| formula | space group | system | experimental value | functional | remark | result |
|---|---|---|---|---|---|---|
| α-Ta | - | uniaxially strained by -1.2% along [111] | - | spline MEAM (force field) | - | strain-induced change in total energy 1.852 meV/atom; uniaxial stress (tension positive) -2.629 GPa |
| AlScN$_2$ | C2/m | - | - | DFT-HSE06 | without LO-TO splitting | highest Γ-point phonon frequency 729 cm⁻¹ |
| InSn$_3$Au$_2$ | P-6m2 | - | - | SOGGA | - | mean density of states in a window of roughly ±0.2 eV centred on E$_F$ 0.461 states/eV per atom |
| AgFr$_2$SbBr$_2$Cl$_4$ | I4/mmm | - | - | DFT-HSE06 | - | computed energy gap 1.90 eV |
| Fe$_2$Mn$_2$YLaP$_4$ | C222 | - | - | DFT-PBEsol | - | mean atomic volume 14.4 Å³ per atom |
| HfNI | P4/nmm | - | - | B3PW91 | - | computed energy gap 3.29 eV |
| cubic perovskite NbBaO$_3$ | Pm-3m | - | volume = 13.18 Å³/atom (diffraction) | OFR2 | - | mean atomic volume 13.6 Å³ per atom |
| cubic double perovskite WMgBa$_2$O$_6$ | - | - | volume = 13.32 Å³/atom (diffraction) | rSCAN | - | mean atomic volume 13.4 Å³ per atom |
| CuS | P63mc | +2.4% biaxial strain in the (0001) plane, other dimensions held | - | DFT-PBEsol | - | lowest optical phonon frequency at Γ (imaginary shown as negative) 24.37 cm⁻¹ |
| HfSc$_2$PbO$_6$ | R3 | - | - | DFT-PBEsol | - | direction-averaged hole mass m$_h$ (harmonic mean) 8.152 mₑ |
| Mn$_2$BaSb$_2$ | I4/mmm | under uniaxial strain of +3% in the [100] direction, other dimensions fixed | - | DFT-PBEsol | not the ground state | net spin moment 1.45 μ_B/atom |
| GaAlSb2 | P3m1 | - | - | DFT-HSE06 | - | computed minimum vertical band gap 0.791 eV |
| Y$_4$O | Pm-3m | - | - | r²SCAN+D3(BJ) | - | mean density of states in a window of roughly ±0.4 eV centred on E$_F$ 1.137 states/eV per atom |
| Al$_4$CS$_4$ | Cmc2$_1$ | - | - | r²SCAN+rVV10 | - | CBM effective mass 0.34 mₑ |
| MnSrF$_6$ | R-3m | - | - | N12 | - | lowest optical phonon frequency at Γ (imaginary shown as negative) 27.21 cm⁻¹ |
| TiW$_2$ | Cmmm | - | - | DFT-r2SCAN | - | electron-phonon resistivity at 300 K 16.8 μΩ cm |
| Ni$_4$Ta | I4/m | - | - | r²SCAN-L | - | mean atomic volume 11.9 Å³ per atom |
| InAlCdO$_4$ | Imma | - | - | DFT-PBEsol | - | average ε$_∞$ 4.471; direction-averaged n(0) 2.115 |
| zinc-blende CoN | - | under 9 GPa | - | DFT-HSE06 | - | mean atomic volume 8.9 Å³ per atom |
| MgCa$_2$TeS$_2$ | C2/c | - | - | DFT-PBEsol | - | incompressibility 54 GPa |
| Cr$_7$Mo | I4/mmm | - | - | PET-OMat-S (machine-learned potential) | without LO-TO splitting | highest Γ-point phonon frequency 315 cm⁻¹ |
| Sc2ZrAl6 | P6/mmm | - | - | DFT-PBEsol | without LO-TO splitting | highest Γ-point phonon frequency 414 cm⁻¹ |
| ZnRhZr$_2$ | Fm-3m | - | - | PET-OMAD-S (machine-learned potential) | - | arithmetic mean of the Voigt and Reuss shear moduli 14.60 GPa; Hill-averaged Young's modulus 42.31 GPa; elastic constant C$_{11}$ 149.5 GPa; elastic constant C$_{12}$ 131.1 GPa; elastic constant C$_{44}$ 19.86 GPa; Poisson's ratio (Voigt–Reuss–Hill average) 0.449 |
| Zn$_2$CdMgSe$_4$ | R3m | - | - | DFT-r2SCAN | - | static dielectric constant 9.1 |